Simulation summary

cubic Ba2BiPaO6 (Fm-3m) was studied in r2SCAN shifted to the HSE06 gap, where its static refractive index n(0) equals 2.09, its high-frequency relative permittivity equals 4.37, its 589 nm refractive index equals 2.15, its νd equals 26, its direct absorption onset at α = 1 μm⁻¹ equals 4.60 eV and its calculated offset of the absorption onset above the band gap equals 0.99 eV. monoclinic PrICl2 (P21/m) was studied in r2SCAN+rVV10 shifted to the HSE06 gap, where its static refractive index n(0) equals 2.11, its high-frequency relative permittivity equals 4.45, its 589 nm refractive index equals 2.18, its long-wavelength birefringence equals 0.078, its Δn at 589 nm equals 0.096 and its νd equals 22. rhombohedral Co2Ge3Se3 (R-3) was studied in r2SCAN shifted to the HSE06 gap, where its static refractive index n(0) equals 3.92, its high-frequency relative permittivity equals 15.4, its 589 nm refractive index equals 5.07, its long-wavelength birefringence equals 0.008, its Δn at 589 nm equals 0.023 and its direct absorption onset at α = 1 μm⁻¹ equals 1.35 eV. cubic Sr2ScVO6 (Fm-3m) was studied in r2SCAN shifted to the HSE06 gap, where its static refractive index n(0) equals 2.30, its high-frequency relative permittivity equals 5.27, its 589 nm refractive index equals 2.45, its direct absorption onset at α = 1 μm⁻¹ equals 3.07 eV, its calculated offset of the absorption onset above the band gap equals 0.40 eV and its direct absorption onset at α = 10 μm⁻¹ equals 3.29 eV. Within r2SCAN shifted to the HSE06 gap, monoclinic Ag5Br2F3 (C2/m) is found to have a static refractive index n(0) of 2.12, a high-frequency relative permittivity of 4.47, a 589 nm refractive index of 2.23, a long-wavelength birefringence of 0.084, a Δn at 589 nm of 0.123 and a direct absorption onset at α = 1 μm⁻¹ of 2.08 eV. monoclinic TlMoF4 (C2/c) was studied in r2SCAN+U shifted to the HSE06 gap, where its static refractive index n(0) equals 1.78, its high-frequency relative permittivity equals 3.18, its 589 nm refractive index equals 1.82, its long-wavelength birefringence equals 0.033, its Δn at 589 nm equals 0.044 and its νd equals 28. Within r2SCAN shifted to the HSE06 gap, trigonal AcScNpO6 (P-31c) is found to have a static refractive index n(0) of 2.00, a high-frequency relative permittivity of 3.99, a 589 nm refractive index of 2.04, a long-wavelength birefringence of 0.107, a Δn at 589 nm of 0.118 and a νd of 30. tetragonal BaBe2N2 (I4/mcm) was studied in r2SCAN shifted to the HSE06 gap, where its static refractive index n(0) equals 2.19, its high-frequency relative permittivity equals 4.78, its 589 nm refractive index equals 2.29, its long-wavelength birefringence equals 0.112, its Δn at 589 nm equals 0.119 and its direct absorption onset at α = 1 μm⁻¹ equals 3.10 eV. Within r2SCAN+U shifted to the HSE06 gap, cubic Tl4Mg3MnF12 (Im-3m) is found to have a static refractive index n(0) of 1.76, a high-frequency relative permittivity of 3.08, a 589 nm refractive index of 1.78, a νd of 38, a direct absorption onset at α = 1 μm⁻¹ of 5.50 eV and a calculated offset of the absorption onset above the band gap of 0.56 eV. RaSr2MgSi2O8 (P-3m1) was studied in r2SCAN shifted to the HSE06 gap, where its static refractive index n(0) equals 1.75, its high-frequency relative permittivity equals 3.07, its 589 nm refractive index equals 1.77, its long-wavelength birefringence equals 0.031, its Δn at 589 nm equals 0.032 and its νd equals 63. InAl2N3 (Cmc21) was studied in r2SCAN shifted to the HSE06 gap, where its static refractive index n(0) equals 2.17, its high-frequency relative permittivity equals 4.72, its 589 nm refractive index equals 2.24, its long-wavelength birefringence equals 0.027, its Δn at 589 nm equals 0.034 and its νd equals 23. orthorhombic ordered Sr0.5Ca1.5Si (Pmc21) was studied in r2SCAN shifted to the HSE06 gap, where its static refractive index n(0) equals 3.53, its high-frequency relative permittivity equals 12.5, its 589 nm refractive index equals 4.63, its long-wavelength birefringence equals 0.040, its Δn at 589 nm equals 0.936 and its direct absorption onset at α = 1 μm⁻¹ equals 0.94 eV. Within r2SCAN+rVV10 shifted to the HSE06 gap, triclinic GeAsP (P1) is found to have a static refractive index n(0) of 3.90, a high-frequency relative permittivity of 15.2, a 589 nm refractive index of 4.62, a long-wavelength birefringence of 0.249, a Δn at 589 nm of 0.637 and a direct absorption onset at α = 1 μm⁻¹ of 1.14 eV. monoclinic C13H24OS2 (P21) was studied in r2SCAN+rVV10 shifted to the HSE06 gap, where its static refractive index n(0) equals 1.68, its high-frequency relative permittivity equals 2.84, its 589 nm refractive index equals 1.70, its long-wavelength birefringence equals 0.027, its Δn at 589 nm equals 0.030 and its νd equals 51. rhombohedral LaAuO2 (R-3m) was studied in r2SCAN shifted to the HSE06 gap, where its static refractive index n(0) equals 2.14, its high-frequency relative permittivity equals 4.60, its 589 nm refractive index equals 2.23, its long-wavelength birefringence equals 0.050, its Δn at 589 nm equals 0.076 and its νd equals 19. monoclinic NaTi2Cl6 (C2/m) was studied in r2SCAN+U shifted to the HSE06 gap, where its static refractive index n(0) equals 2.20, its high-frequency relative permittivity equals 4.83, its 589 nm refractive index equals 1.65, its long-wavelength birefringence equals 0.998, its Δn at 589 nm equals 0.705 and its direct absorption onset at α = 1 μm⁻¹ equals 1.02 eV. Within r2SCAN+U shifted to the HSE06 gap, rhombohedral NaLi2CrF6 (R3) is found to have a static refractive index n(0) of 1.44, a high-frequency relative permittivity of 2.08, a 589 nm refractive index of 1.45, a long-wavelength birefringence of 0.002, a Δn at 589 nm of 0.002 and a νd of 78. Within r2SCAN+rVV10 shifted to the HSE06 gap, monoclinic C7H11Cl4N2Sb (C2/c) is found to have a static refractive index n(0) of 1.88, a high-frequency relative permittivity of 3.54, a 589 nm refractive index of 1.94, a long-wavelength birefringence of 0.175, a Δn at 589 nm of 0.206 and a νd of 19. C6Br2F4 (P21/c) was studied in r2SCAN+rVV10 shifted to the HSE06 gap, where its static refractive index n(0) equals 1.76, its high-frequency relative permittivity equals 3.09, its 589 nm refractive index equals 1.80, its long-wavelength birefringence equals 0.222, its Δn at 589 nm equals 0.243 and its νd equals 26. Within r2SCAN shifted to the HSE06 gap, AgCO2N6 (P2/c) is found to have a static refractive index n(0) of 1.88, a high-frequency relative permittivity of 3.53, a 589 nm refractive index of 1.94, a long-wavelength birefringence of 0.252, a Δn at 589 nm of 0.269 and a νd of 21. Within r2SCAN+rVV10 shifted to the HSE06 gap, C17H14BrNO4 (P-1) is found to have a static refractive index n(0) of 1.83, a high-frequency relative permittivity of 3.36, a 589 nm refractive index of 1.90, a long-wavelength birefringence of 0.268, a Δn at 589 nm of 0.312 and a νd of 17. Within r2SCAN shifted to the HSE06 gap, NaAcOSe (P4/nmm) is found to have a static refractive index n(0) of 2.16, a high-frequency relative permittivity of 4.65, a 589 nm refractive index of 2.25, a long-wavelength birefringence of 0.055, a Δn at 589 nm of 0.069 and a νd of 16. Within r2SCAN+rVV10 shifted to the HSE06 gap, monoclinic ruthenium diselenide (P21/m) is found to have a static refractive index n(0) of 4.46, a high-frequency relative permittivity of 19.9, a 589 nm refractive index of 3.95, a long-wavelength birefringence of 0.699, a Δn at 589 nm of 1.097 and a direct absorption onset at α = 1 μm⁻¹ of 0.70 eV. monoclinic LiSrAmTeO6 (Pc) was studied in r2SCAN shifted to the HSE06 gap, where its static refractive index n(0) equals 1.90, its high-frequency relative permittivity equals 3.61, its 589 nm refractive index equals 1.94, its long-wavelength birefringence equals 0.014, its Δn at 589 nm equals 0.018 and its νd equals 25. Within r2SCAN shifted to the HSE06 gap, olivine-type NaYbGeO4 is found to have a static refractive index n(0) of 1.65, a high-frequency relative permittivity of 2.71, a 589 nm refractive index of 1.66, a long-wavelength birefringence of 0.025, a Δn at 589 nm of 0.026 and a νd of 73. Within r2SCAN shifted to the HSE06 gap + SOC, tetragonal Cs3Ca2At2Br5 (I4/mmm) is found to have a static refractive index n(0) of 1.81, a high-frequency relative permittivity of 3.29, a 589 nm refractive index of 1.86, a long-wavelength birefringence of 0.027, a Δn at 589 nm of 0.033 and a νd of 22. monoclinic Tl2PbGeS4 (P21/c) was studied in r2SCAN shifted to the HSE06 gap + SOC, where its static refractive index n(0) equals 2.83, its high-frequency relative permittivity equals 8.03, its 589 nm refractive index equals 3.25, its long-wavelength birefringence equals 0.007, its Δn at 589 nm equals 0.043 and its direct absorption onset at α = 1 μm⁻¹ equals 2.26 eV. Experiment gives TlGaSe2 (C2/c) a refractive index of 2.9 (single crystal, at 633 nm, light polarisation listed as parallel, [001] acoustic wave) and an electronic permittivity of 7.84 (in the basal plane, 300 K, Wemple-DiDomenico fit to the visible and near-infrared index). Within r2SCAN+rVV10 shifted to the HSE06 gap, TlGaSe2 (I4/mcm) is found to have a static refractive index n(0) of 2.94, a high-frequency relative permittivity of 8.62, a 589 nm refractive index of 3.36, a long-wavelength birefringence of 0.153, a Δn at 589 nm of 0.066 and a direct absorption onset at α = 1 μm⁻¹ of 2.00 eV. Rb2LiYCl6 (Fm-3m) was studied in r2SCAN+rVV10 shifted to the HSE06 gap, where its static refractive index n(0) equals 1.69, its high-frequency relative permittivity equals 2.84, its 589 nm refractive index equals 1.71, its νd equals 44, its direct absorption onset at α = 1 μm⁻¹ equals 6.51 eV and its calculated offset of the absorption onset above the band gap equals 0.16 eV. Within r2SCAN+rVV10 shifted to the HSE06 gap, monoclinic C9H13NO4 (P21) is found to have a static refractive index n(0) of 1.59, a high-frequency relative permittivity of 2.52, a 589 nm refractive index of 1.60, a long-wavelength birefringence of 0.132, a Δn at 589 nm of 0.147 and a νd of 49. monoclinic Li5PaS5 (C2/m) was studied in r2SCAN shifted to the HSE06 gap, where its static refractive index n(0) equals 2.22, its high-frequency relative permittivity equals 4.92, its 589 nm refractive index equals 2.37, its long-wavelength birefringence equals 0.027, its Δn at 589 nm equals 0.050 and its νd equals 9.2. Within r2SCAN+rVV10 shifted to the HSE06 gap, Ba6ZrS8 (Fm-3m) is found to have a static refractive index n(0) of 2.15, a high-frequency relative permittivity of 4.62, a 589 nm refractive index of 2.27, a νd of 12, a direct absorption onset at α = 1 μm⁻¹ of 3.26 eV and a calculated offset of the absorption onset above the band gap of 0.10 eV.